Q: What does DFT (r2SCAN) give for RuCuAl2 (P63mc)?
A: The volume per atom is 14.3 Å^3/atom.

Q: What does DFT (PBEsol) give for In2Ga5N7 (R3m)?
A: The volume per atom is 12.5 Å^3/atom.

Q: What does optB88-vdW give for ordered GaTe0.25S0.75 (P3m1) (-2.25% equibiaxial strain in (0001))?
A: The volume per atom is 24.2 Å^3/atom.

Task: estimate the DFT (r2SCAN) result for SnGe2STe2 (P3m1) (at p = 4 GPa).
Answer: volume per atom 24.7 Å^3/atom

Task: estimate the MS0 result for InScCu2O2Te2 (P4mm) (at p = 10 GPa).
Answer: volume per atom 15.7 Å^3/atom

Task: estimate the DFT (PBEsol) result for Pb3Hg2Se5 (R3m).
Answer: volume per atom 34.1 Å^3/atom

Q: What does DFT (r2SCAN) give for AgHfSb (P4/nmm)?
A: The volume per atom is 23.2 Å^3/atom.

Q: What does DFT (PBEsol) give for Mg3Sc2Rh (P4/mmm)?
A: The volume per atom is 20.5 Å^3/atom.

Q: What does DFT-LDA give for pyrite-type PdN2 (Pa-3)?
A: The volume per atom is 9.1 Å^3/atom.

Task: estimate the DFT (PBEsol) result for Mg2Pt2Ga (C2/m).
Answer: volume per atom 17.2 Å^3/atom

Task: estimate the DFT (PBEsol) result for Sr2CdS3 (Immm).
Answer: volume per atom 24.2 Å^3/atom

Q: What does r²SCAN+D3(BJ)-ATM+SOC give for zircon-type LuVO4 (I41/amd)?
A: The volume per atom is 12.7 Å^3/atom.
In experiments on it, the volume is 12.80 Å³/atom (298 K, diffraction).

Q: What does MACE-MPA-0 (machine-learned potential) give for Mg5CdZn2O8 (P4/mmm) (at 2.5 GPa)?
A: The volume per atom is 10.3 Å^3/atom.

Q: What does PET-OMAD-S (machine-learned potential) give for MgMoRh2 (P4/mmm)?
A: The volume per atom is 14.5 Å^3/atom.

Task: estimate the r²SCAN-L result for ScAu5 (P4/mmm).
Answer: volume per atom 18.6 Å^3/atom

Task: estimate the bond-order (force field) result for zinc-blende CdSe (F-43m) (-1.5% uniaxial strain along [110]).
Answer: volume per atom 27.5 Å^3/atom
Measurements on unstrained CdSe (P63mc) find a volume of 28.05 Å³/atom (diffraction).

Q: What does r²SCAN+SOC give for ordered In0.5Al0.25Ga0.25S (Cm) (+1% equibiaxial strain in (010))?
A: The volume per atom is 24.4 Å^3/atom.

Task: estimate the r²SCAN+SOC result for ordered CdSe0.5Te0.5 (I-42d) (at p = 1 GPa).
Answer: volume per atom 31.2 Å^3/atom

Task: estimate the rev-vdW-DF2 result for TaPt2 (Immm).
Answer: volume per atom 15.9 Å^3/atom
Experimentally, TaPt2 (Cmcm) has a volume of 15.90 Å³/atom (diffraction).

Q: What does EAM (force field) give for Ta3W2Mo (P2/m)?
A: The volume per atom is 16.8 Å^3/atom.

Q: What does DFT (PBEsol) give for ScHfZr3 (Cm)?
A: The volume per atom is 22.1 Å^3/atom.

Q: What does PET-MAD-S 1.6 (machine-learned potential) give for NiAs-type MgTe (P63/mmc) (+1.5% equibiaxial strain in (0001))?
A: The volume per atom is 26.9 Å^3/atom.
Measurements on unstrained MgTe (P63mc) find a volume of 33.00 Å³/atom (diffraction).

Task: estimate the SevenNet-0 (machine-learned potential) result for AgSnGaF6 (P312) (-3% biaxial strain in the (11-20) plane).
Answer: volume per atom 15.7 Å^3/atom

Task: estimate the DFT (PBEsol) result for La2YInN (P4/mmm).
Answer: volume per atom 24.6 Å^3/atom

Task: estimate the DFT-LDA result for Tl3Ga3SeS2Te3 (P1) (at p = 1 GPa).
Answer: volume per atom 25.2 Å^3/atom

Q: What does mBEEF give for ScRhZnCd3 (R3m)?
A: The volume per atom is 18.1 Å^3/atom.

Q: What does hybrid DFT (HSE06) give for Ni3InSn2 (P6/mmm) (+3% equibiaxial strain in (0001))?
A: The volume per atom is 17.7 Å^3/atom.

Q: What does PET-MAD-S 1.6 (machine-learned potential) give for ordered Sc0.5In0.5N (I41/amd) (at p = 5 GPa)?
A: The volume per atom is 11.7 Å^3/atom.

Q: What does SevenNet-0 (machine-learned potential) give for GaGeO3 (P-31m) (-2.4% [11-20] uniaxial strain)?
A: The volume per atom is 13.0 Å^3/atom.

Q: What does DFT (r2SCAN) give for Ta2Mn (I4/mmm)?
A: The volume per atom is 15.5 Å^3/atom.

Task: estimate the HSEsol result for YAg2Ga2 (Fmmm).
Answer: volume per atom 19.2 Å^3/atom

Task: estimate the DFT (r2SCAN) result for MgRuAl (Pmmm).
Answer: volume per atom 18.2 Å^3/atom